Calculated properties

alpha-gallium sesquioxide by DFT (PBE) (remark: doubtful: it includes the strain energy of another functional's geometry) → formation energy -1.78 eV/atom [measured: Ga2O3 (C2/m): formation enthalpy -1080 kJ/mol (298 K)]
Co1 Cu1 Ti1 [Imma, no. 74] by r2SCAN meta-GGA → formation energy -0.06 eV/atom
Al1 Ru2 Ti1 [P4/mmm, no. 123] by r2SCAN meta-GGA (remark: doubtful: it includes the strain energy of another functional's geometry) → formation energy -0.82 eV/atom
ordered Ge0.25Si0.75 [R3m, no. 160] by DFT (PBE) → bulk modulus B 82 GPa
Bi1 Rb3 [Fm-3m, no. 225], pressure: 2 GPa by r2SCAN meta-GGA → calculated band gap Eg 0.90 eV
orthorhombic potassium metaniobate by PBE0 → calculated band gap Eg 4.03 eV
Al2 As1 B2 N2 P1 [P-6m2, no. 187], under +3.6% shear between [11-20] and [0001] by MACE-MPA-0+D3(BJ) (machine-learned potential) (remark: doubtful: it relaxed to a cell whose proportions differ from the given one's by over 8%) → E(ε) − E(0) 0.741 meV/atom, shearing stress (τ) 0.492 GPa
O4 Pb3 Sn1 [I4mm, no. 107] by rev-vdW-DF2 → V/N 19.8 Å^3/atom
ordered InP0.5As0.5 [P-4m2, no. 115] by PET-OMAD-S (machine-learned potential) (remark: without LO-TO splitting) → highest Γ-point phonon frequency 297 cm^-1
indium monoantimonide [R-3m, no. 166], pressure: 2 GPa by revTPSS → V/N 25.2 Å^3/atom [measured: InSb (F-43m) at ambient pressure: volume 34.12 Å³/atom (diffraction)]
C5 Ta2 Ti1 W2 [I4/mmm, no. 139] by DFT (PBEsol) → V/N 10.5 Å^3/atom
ordered In0.5Ga0.5Se [P-3m1, no. 164], (0001) biaxial strain, ε = +2.4% by r2SCAN+rVV10 → calculated band gap Eg 0.43 eV
ordered CdSe0.2Te0.8 [R3m, no. 160], (0001) biaxial strain, ε = +1.6% by DFT (PBEsol) → relative change in the (0001) interplanar spacing -1.336 %
CoNbSi2 [Pmmm], on the lattice of CoVSi2 by optB86b-vdW → density of states within about 0.2 eV of the Fermi energy 0.513 states/eV per atom, average electron speed at the Fermi level 2.925 10⁵ m/s, largest local magnetic moment (spin contribution) 0.000 Bohr magnetons
Pd3Ni3GeSi2 [Pm], -3% uniaxial strain along [100] by DFT (PBEsol) → density of states within about 0.2 eV of the Fermi energy 0.250 states/eV per atom, E(ε) − E(0) 4.652 meV/atom, axial stress under uniaxial loading (tensile positive) -3.974 GPa
elemental potassium [Im-3m, no. 229] by DFT (PBEsol) (remark: doubtful: the k-mesh, or the interpolation on it, may be too coarse) → density of states within about 0.2 eV of the Fermi energy 0.734 states/eV per atom, average electron speed at the Fermi level 8.370 10⁵ m/s
Al1 Ga1 In2 Sb4 [P3m1, no. 156] by DFT (PBE) → polycrystalline shear modulus in the Voigt-Reuss-Hill approximation 22.68 GPa, aggregate Young's modulus Y (VRH) 57.44 GPa, single-crystal elastic constant C11 73.03 GPa, single-crystal elastic constant C12 28.03 GPa, single-crystal elastic constant C13 19.68 GPa, single-crystal elastic constant C33 88.54 GPa
β′-TaRu, (001) biaxial strain, ε = -2% by MACE-MPA-0 (machine-learned potential) → E(ε) − E(0) 16.32 meV/atom, average in-plane stress (tensile positive) -8.413 GPa
ordered Sn0.3Ge0.3Si0.4 [Imm2, no. 44], (001) biaxial strain, ε = +1.5% by GFN1-xTB (tight binding) → V/N 25.9 Å^3/atom
Ir5 La1 [P6/mmm, no. 191] by MS2 → density of states within about 0.2 eV of the Fermi energy 1.246 states/eV per atom
4H-germanium carbide, (0001) biaxial strain, ε = -1% by r2SCAN meta-GGA → relative change in the (0001) interplanar spacing 0.199 %
InAlP2 [P3m1] by DFT (PBEsol) (remark: doubtful: it includes the strain energy of another functional's geometry) → formation energy -0.37 eV/atom
antifluorite dimagnesium silicide by r2SCAN meta-GGA → unit cell dimension a 6.338 Å, mass per unit volume 2.001 g/cm³, average nearest-neighbor distance ⟨dNN⟩ 2.745 Å [measured: a = 6.338 Å, density 1.988 g/cm³ (CaF2 type)]
Ta2CrN3 [P-62m], at 6 GPa by DFT (PBEsol) → density of states within about 0.2 eV of the Fermi energy 0.310 states/eV per atom, spin polarisation near the Fermi level 60.79 %, largest local magnetic moment (spin contribution) 1.587 Bohr magnetons
Ba1 Ca1 Nb2 O6 [P4/mmm, no. 123], (001) biaxial strain, ε = -4.5% by PET-OMat-S (machine-learned potential) → E(ε) − E(0) 73.12 meV/atom, average in-plane stress (tensile positive) -20.99 GPa
Al1 Bi2 O6 Sc1 [P4/mmm, no. 123] by HSEsol → calculated Eg (direct) 2.146 eV
ZrSnO4 [C2] by DFT (PBE) → average electron effective mass 0.79 m₀
WC-type niobium(III) nitride [P-6m2, no. 187] by r2SCAN+rVV10 (remark: doubtful: it includes the strain energy of another functional's geometry) → E − EWZ -451.4 meV/atom
In2AlAs2Sb [Imm2], -2.4% biaxial strain in the (010) plane by DFT (PBEsol) → V/N 27.5 Å^3/atom
spinel nickel(II) chromite [Fd-3m, no. 227] by r2SCAN meta-GGA → magnetic moment per atom 0.57 μ_B/atom [measured: saturation moment per atom 0.0471 μB (spinel)]
Cu1 Ni1 Pt2 [P-6m2, no. 187] by SevenNet-0 (machine-learned potential) → polycrystalline shear modulus in the Voigt-Reuss-Hill approximation 54.55 GPa, aggregate Young's modulus Y (VRH) 152.0 GPa, single-crystal elastic constant C11 336.0 GPa, single-crystal elastic constant C12 232.3 GPa, single-crystal elastic constant C13 177.3 GPa, single-crystal elastic constant C33 309.1 GPa
I4 Nb1 S2 Se2 Ta1, atomically thin sheet, in-plane uniaxial ε = +1.5%, ⊥ shortest lattice translation by DFT (PBE) (remark: doubtful) → average electron effective mass 1.02 m₀